[LAK] AuAg7InSn in Pm: ΔHf = 0.1 eV per atom
[GGA-PBE] AgCuCl2 in R-3m: atomic volume = 19 Å3/atom
[PET-OMat-S+D3(BJ) (machine-learned potential)] Cd4AsPCl2 in Pm, Pm order with 46% unlike pairs: atomic volume = 28 Å3/atom
[DFT-LDA] cubic SrVO3 (remark: doubtful): total magnetic moment per atom = 0.0 μ_B/atom
[GFN1-xTB (tight binding)] Ge2Si in Pmn2_1, -4.5% uniaxial strain along [001]: calculated Eg = 0.0 eV
[PBE+D3(BJ)] demicheleite-(Cl) (bismuth sulfochloride) in Pnma: atomic volume = 25 Å3/atom; vs lab value: volume 25.33 Å³/atom (diffraction)
[r²SCAN] HfRhGe in P-62m, -1% biaxial strain in the (0001) plane: length of lattice vector a = 6.503 Å, c-axis lattice parameter = 3.957 Å, volumetric mass density = 12.17 g/cc, mean NN distance = 2.591 Å, shortest Rh–neighbor distance in the first coordination shell = 2.494 Å, d_max from Rh to its first coordination shell = 3.125 Å; vs lab value: unstrained HfRhGe (P-62m): a = 6.591, c = 3.882 Å (X-ray powder diffraction)
[GGA-PBE] argutite (germanium dioxide): hole eff. mass (directional harmonic avg.) = 1.244 m0